Task: estimate the PET-OMat-S+D3(BJ) (machine-learned potential) result for triclinic H₁₂CuSnN₂O₆ in P1̄, No. 2.
Answer: volume 8 Å³/atom
In experiments on it, the volume is 7.88 Å³/atom (diffraction).